| Crystal | Space group | Case | Method | Remark | Result | experimental value |
|---|---|---|---|---|---|---|
| Ga$_{3}$AlSbAs$_{3}$ | P3m1, No. 156 | - | MS2 | doubtful: it includes the strain energy of another functional's geometry | formation energy per atom -0.32 eV/atom | - |
| Co$_{3}$AgCu$_{3}$ | Imm2, No. 44 | - | DFT (PBEsol) | - | cell length a 2.569 Å; unit-cell parameter b 3.452 Å; c-axis lattice parameter 18.53 Å; volumetric mass density 9.605 g/cm^3; mean nearest-neighbour distance 2.461 Å | - |
| SrCuGe$_{3}$ | I4mm, No. 107 | at the lattice parameters of SrPdGe$_{3}$ | BEEF-vdW | - | mean density of states in a window of roughly ±0.2 eV centred on E$_{F}$ 0.274 states/eV per atom | - |
| C$_{10}$H$_{4}$Br$_{4}$N$_{2}$ | Cc, No. 9 | - | r2SCAN+D3(BJ) | - | V/N 15.2 Å^3/atom | volume = 15.21 Å³/atom (110 K, diffraction) |
| CO2 | P42/mnm | started as P41212 | r2SCAN meta-GGA | doubtful: it includes the strain energy of another functional's geometry | energy difference ΔE with respect to the Pbcn phase -3.56 meV atom⁻¹ | - |
| C$_{20}$H$_{16}$Br$_{2}$ | P$\bar{1}$, No. 2 | under 3 GPa | PET-OMat-S+D3(BJ) (machine-learned potential) | - | V/N 8.8 Å^3/atom | C20H16Br2 (P-1) at ambient pressure: volume = 10.60 Å³/atom (133 K, diffraction) |
| Fe$_{3}$In$_{2}$B$_{2}$ | Cmmm, No. 65 | in the ferromagnetic phase | DFT (PBEsol) | - | net magnetic moment μ 0.58 μ_B/atom | - |
| CaMn$_{2}$As$_{2}$ | P4/nmm, No. 129 | - | HSE06 hybrid DFT | not the ground state; doubtful: it includes the strain energy of another functional's geometry | formation energy per atom -0.60 eV/atom | - |
| Pb$_{2}$TcO$_{4}$ | I4/mmm, No. 139 | - | DFT (PBEsol) | - | V/N 13.8 Å^3/atom | - |
| Pb$_{2}$AlTaO$_{6}$ | Fm$\bar{3}$m, No. 225 | - | SevenNet-0+D3(BJ) (machine-learned potential) | - | formation energy per atom -2.31 eV/atom | - |
| Mn$_{3}$Ga | P6$_{3}$/mmc, No. 194 | under 2 GPa | DFT (PBEsol) | not the ground state | V/N 11.2 Å^3/atom | - |
| CuZnHgBSe4 | I-4 | - | HSE06 hybrid DFT | - | CBM effective mass 0.13 m0 | - |